Simulation summary

Within r²SCAN, Ni4NbSrO8 (P4/m, tetragonal) is found to have a maximum atom-resolved spin moment of 1.170 Bohr magnetons. Within PBE+U, Mn3CaBa2O9 (Cmm2, orthorhombic) is found to have a maximum atom-resolved spin moment of 3.240 Bohr magnetons. VSe (Cmcm, orthorhombic) (at 2 GPa) was studied in GGA-PBE, where its maximum atom-resolved spin moment equals 2.005 Bohr magnetons. Within r²SCAN, BiCo2AsO6 (Cmcm, orthorhombic) is found to have a maximum atom-resolved spin moment of 2.670 Bohr magnetons. Within r²SCAN, NbCoNaO4 (P4_322, tetragonal) is found to have a maximum atom-resolved spin moment of 2.660 Bohr magnetons. Within GGA-PBE, β-CrCsCl3 (remark: not the ground state) is found to have a maximum atom-resolved spin moment of 3.333 Bohr magnetons. Experiment gives CrCsCl3 (phase not stated) an ordered moment of 3.2 μB (for Cr, neutron diffraction). AlNiF5 (C2/m, monoclinic) (-1.6% biaxial strain parallel to (001)) was studied in PBEsol+U, where its maximum atom-resolved spin moment equals 1.800 Bohr magnetons, its ΔE vs. the undeformed cell equals 5.548 meV per atom and its average in-plane stress (tensile positive) equals -5.126 GPa. rutile MoO2 (P4_2/mnm, tetragonal) (rutile-type starting structure) was studied in HSE06, where its maximum atom-resolved spin moment equals 1.963 Bohr magnetons. Within r²SCAN, MnCsF4 (P4/n, tetragonal) is found to have a maximum atom-resolved spin moment of 3.790 Bohr magnetons. Experimentally, MnCsF4 (P4/n) has an ordered moment of 4 μB (for Mn, 2.2 K, neutron powder diffraction). GaCuO2 (P3m1, trigonal) (at 4 GPa) was studied in RPBE+D3 (remark: doubtful: the run may have ended in a false, metastable or unconverged electronic or spin state), where its maximum atom-resolved spin moment equals 0.002 Bohr magnetons. A sheet of CoCr3S4Br4 (+1.2% uniaxial strain along the shortest lattice vector) was studied in GGA-PBEsol, where its maximum atom-resolved spin moment equals 2.660 Bohr magnetons, its ΔE vs. the undeformed cell equals 1.201 meV per atom and its in-plane uniaxial stress (+ tensile, − compressive) equals 1.315 N/m. NdOBr (Cmme) was studied in GGA-PBEsol, where its maximum atom-resolved spin moment equals 2.831 Bohr magnetons.